Simulation summary

face-centered cubic Pd by r²SCAN → electronic DOS in a window of about ±0.2 eV centered on the Fermi energy 2.026 states/eV per atom, average Fermi velocity 2.970 10⁵ m/s
AgLa (space group Pm-3m), cell parameters taken from LaHg by r²SCAN → electronic DOS in a window of about ±0.2 eV centered on the Fermi energy 0.827 states/eV per atom, average Fermi velocity 5.314 10⁵ m/s
CdGe$_{2}$O$_{4}$Pt (space group Cm) by r2SCAN+rVV10 → electronic DOS in a window of about ±0.2 eV centered on the Fermi energy 0.225 states/eV per atom
CoCu (space group P3m1) by WC → electronic DOS in a window of about ±0.2 eV centered on the Fermi energy 0.593 states/eV per atom, average Fermi velocity 4.321 10⁵ m/s, spin polarisation near the Fermi level -43.10 %, maximum local spin moment 1.592 μ_B
PtCd4 (space group Ccce) by MS2 → electronic DOS in a window of about ±0.2 eV centered on the Fermi energy 0.394 states/eV per atom
BiNaY (space group I4/mmm), (001) plane strained biaxially by -4.5% by PBEsol → electronic DOS in a window of about ±0.2 eV centered on the Fermi energy 0.582 states/eV per atom
FeB-type LaSi (space group Pnma), at 2 GPa by PBEsol → electronic DOS in a window of about ±0.2 eV centered on the Fermi energy 0.881 states/eV per atom, T$_{m}$ 1735 K [experimental value: LaSi (Pnma) at ambient pressure: melting point = 1893 K (polycrystal, differential thermal analysis)]
SrFe2ZrO6 (space group R32) by PBE → electronic DOS in a window of about ±0.2 eV centered on the Fermi energy 0.455 states/eV per atom, spin polarisation near the Fermi level -66.12 %, maximum local spin moment 3.094 μ_B